Calculated properties

We ran rigid-ion Morse (force field) on orthorhombic ZrSrO3 (space group Imma, no. 74) and found that its volume is 14.1 Å3/atom. Experiment gives ZrSrO3 (Pnma) a volume of 13.79 Å³/atom (diffraction).

We ran HISS on tetragonal GaIn3Sc4Sr4 (space group I4mm, no. 107) and found that its volume is 31.7 Å3/atom.

When tetragonal NbKO3 is calculated with r²SCAN+D3(BJ)-ATM, the volume is 12.9 Å3/atom. Measurements on it find a volume of 12.98 Å³/atom (diffraction).

We ran DFT (PBEsol) on tetragonal InTi2TaB (space group P4/mmm, no. 123) and found that its volume is 16.0 Å3/atom.

We ran r2SCAN meta-GGA on NaInGa2S4 (space group I4/m) and found that its volume is 23.7 Å3/atom.

We ran BEEF-vdW on BaCdCu2Hg (space group F222) and found that its volume is 25.1 Å3/atom.

We ran HSE06 hybrid DFT on tetragonal ZnCr4 (space group I4/m, no. 87) and found that its volume is 11.6 Å3/atom.

We ran r2SCAN meta-GGA on tetragonal AgMgBa (space group P4/nmm, no. 129) and found that its volume is 31.9 Å3/atom.

When AgBa2ReO6 (space group Fm-3m) is calculated with SCAN, the volume is 15.0 Å3/atom.

We ran GFN1-xTB (tight binding) on orthorhombic SnSi5C6 (space group C222, no. 21) and found that its volume is 11.5 Å3/atom.

We ran optPBE-vdW on tetragonal AgCa2 (space group I4/mcm, no. 140) and found that its volume is 31.1 Å3/atom.

We ran r²SCAN+D3(BJ) on monoclinic Hf3S3Se2Te (space group Cm, no. 8) and found that its volume is 25.0 Å3/atom.

We ran Stillinger-Weber (force field) on tetragonal Hg4CdTe5 (space group I-4m2, no. 119) and found that its volume is 33.8 Å3/atom.

When tetragonal CuZr4Mg (space group P4/mmm, no. 123) is calculated with DFT-LDA, the volume is 19.9 Å3/atom.

When cubic AlNiRuTi (space group F-43m, no. 216) is calculated with HSE06 hybrid DFT, the volume is 13.1 Å3/atom.

When tetragonal SnPb3Te4 (space group P4/mmm, no. 123) is calculated with PET-MAD-S 1.6 (machine-learned potential), the volume is 34.5 Å3/atom.

We ran DFT (PBEsol) on orthorhombic Zr2CaTeO8 (space group Cmmm, no. 65) (+3% biaxial strain in the (001) plane) and found that its volume is 13.3 Å3/atom.

We ran DFT (PBEsol) on Mg2Cu6C (space group Fm-3m) and found that its volume is 12.2 Å3/atom.

When 3C-SiC (space group F-43m, no. 216) is calculated with PET-OMat-S (machine-learned potential), the volume is 10.5 Å3/atom. In experiments on it, the volume is 10.35 Å³/atom (diffraction).

When rhombohedral BiCu2CsCl6 (space group R-3, no. 148) (at 1 GPa) is calculated with DFT-LDA, the volume is 29.3 Å3/atom.

We ran SOGGA11 on tetragonal RuV (space group P4/nmm, no. 129) and found that its volume is 14.0 Å3/atom. Measurements on RuV (Pm-3m) find a volume of 13.37 Å³/atom (diffraction).

When Fe3GaZn2 (space group P6/mmm) is calculated with MACE-MPA-0 (machine-learned potential) (remark: not the ground state), the volume is 15.3 Å3/atom.

We ran r2SCAN meta-GGA on orthorhombic SnSi3 (space group Cmcm, no. 63) (-1% biaxial strain in the (001) plane) and found that its volume is 23.1 Å3/atom.

When tetragonal CoTeO (space group P4/nmm, no. 129) is calculated with HSE12s (remark: doubtful), the volume is 19.2 Å3/atom.